α-FeSO<sub>4</sub> [#63] (+2.4% uniaxial strain along [100]) was studied in PBE+U, where its max. atomic spin moment m<sub>s</sub> equals 3.616 μ_B. Measurements on unstrained FeSO4 (CrVO4 type, Cmcm) find an ordered moment of 4.1 μB (for Fe).
Within PBEsol, marcasite-type RuAs2 [Pnnm] (+0.8% biaxial strain in the (001) plane) is found to have a length of lattice vector a of 5.475 Å, a unit cell dimension b of 6.220 Å, a lattice constant c of 2.954 Å, a density of 8.283 g/cc, an average distance from each atom to its closest neighbor of 2.452 Å and a minimum distance from As to its nearest neighbors of 2.452 Å. Experiment gives RuAs2 (Pnnm) a = 5.41, b = 6.17 Å (on the paper's own axes). Experiment gives unstrained RuAs2 (anduoite (marcasite type), Pnnm) a density of 8.25 g/cm³.
ZrTi<sub>3</sub>O<sub>8</sub> [#65] (+3% shear strain between [100] and [010]) was studied in rigid-ion Morse (force field), where its elastic strain energy equals 2.466 meV/atom and its shear stress component equals 2.389 GPa.
Within PBE, Ag<sub>3</sub>In [#187] is found to have a density of states within about 0.2 eV of the Fermi energy of 0.269 states/eV per atom, an average v<sub>F</sub> of 11.28 10⁵ m/s, a G<sub>Hill</sub> of 19.53 GPa, a Young's modulus E in the Hill approximation of 53.71 GPa, a second-order elastic constant C<sub>11</sub> of 89.82 GPa and a second-order elastic constant C<sub>12</sub> of 62.03 GPa. As measured, Ag3In (alloy, P63/mmc) has a Young's modulus of 82.3 GPa (303 K, nanoindentation).
Within AM05, ZnSiN<sub>2</sub> [#156] is found to have a ΔE<sub>f</sub> of -0.51 eV per atom.
Ba<sub>2</sub>ZrSnO<sub>6</sub> [#123] (-3% uniaxial strain along [001]) was studied in rigid-ion Morse (force field), where its elastic strain energy equals 12.60 meV/atom and its axial stress under uniaxial loading (tensile positive) equals -9.756 GPa.
Cr3Hf2ZrN6 [Amm2] was studied in rSCAN, where its density of states within about 0.4 eV of the Fermi energy equals 0.279 states/eV per atom, its spin polarization P close to the Fermi level equals 14.26 % and its max. atomic spin moment m<sub>s</sub> equals 2.866 μ_B.
Within PBEsol, Sc<sub>6</sub>FeSb<sub>2</sub> [#189] (-1% biaxial strain in the (0001) plane) is found to have a length of lattice vector a of 7.485 Å, a lattice constant c of 3.876 Å, a density of 5.025 g/cc, an average distance from each atom to its closest neighbor of 2.785 Å, a minimum distance from Fe to its nearest neighbors of 2.600 Å and a maximum first-shell Fe–neighbour separation r<sub>max</sub> of 2.600 Å. As measured, unstrained Sc6FeSb2 (P-62m) has a = 7.587, c = 3.937 Å (diffraction).